{"formula": "Pd₄TaMg₃", "sg": "P4/mmm", "xc": "DFT-r2SCAN", "mean atomic volume [Å^3/atom]": 15.7}
{"formula": "quaternary Heusler CoFeCrGe", "sg": "F4̄3m", "xc": "DFT-r2SCAN", "mean atomic volume [Å^3/atom]": 11.4}
{"formula": "PtSrAs", "sg": "Fdd2", "xc": "DFT-PBEsol", "mean atomic volume [Å^3/atom]": 22.6}
{"formula": "ZrCu₂P₂", "sg": "P3̄m1", "case": "uniaxially strained by +4.5% along [0001]", "xc": "DFT-HSE06", "mean atomic volume [Å^3/atom]": 15.9}
{"formula": "GaTaMnC", "sg": "P3̄m1", "xc": "DFT-r2SCAN", "mean atomic volume [Å^3/atom]": 12.9}
{"formula": "Ni₂ZrP₂", "sg": "I4/mmm", "xc": "optB86b-vdW", "mean atomic volume [Å^3/atom]": 13.0}
{"formula": "SnSi3", "sg": "P3m1", "case": "-2% uniaxial strain along [0001]", "xc": "DFT-PBEsol", "mean atomic volume [Å^3/atom]": 23.0}
{"formula": "Zn₂NiCu", "sg": "P4/mmm", "xc": "DFT-PBEsol", "mean atomic volume [Å^3/atom]": 11.9}
{"formula": "AuNb₄", "sg": "I4/m", "xc": "DFT-r2SCAN", "mean atomic volume [Å^3/atom]": 17.9}
{"formula": "ε-InAu₃", "case": "(001) biaxial strain, ε = +1.5%", "observed": "unstrained InAu3 (Pmmn): volume = 17.98 Å³/atom (diffraction)", "xc": "HSE12s", "mean atomic volume [Å^3/atom]": 18.6}
{"formula": "HfRb₂Br₄I₂", "sg": "C2/m", "case": "uniaxially strained by +2.4% along [010]", "xc": "PET-OMat-S (machine-learned potential)", "mean atomic volume [Å^3/atom]": 41.6}
{"formula": "VRu3", "sg": "P63/mmc", "xc": "optB88-vdW", "mean atomic volume [Å^3/atom]": 13.8}
{"formula": "Ga₄N₃As", "sg": "P3m1", "xc": "SevenNet-l3i5 (machine-learned potential)", "remark": "doubtful: it relaxed to a cell whose proportions differ from the given one's by over 8%", "mean atomic volume [Å^3/atom]": 13.7}
{"formula": "chalcopyrite silver thiogallate", "sg": "I4̄2d", "case": "uniaxially strained by +0.75% along [001]", "observed": "unstrained AgGaS2 (I-42d): volume = 21.30 Å³/atom (diffraction)", "xc": "WC", "mean atomic volume [Å^3/atom]": 21.3}
{"formula": "Al₂In₂PSb₃", "sg": "P3m1", "xc": "BLYP", "mean atomic volume [Å^3/atom]": 32.9}
{"formula": "GeSn2Si", "sg": "Cm", "xc": "DFT-PBEsol", "mean atomic volume [Å^3/atom]": 29.3}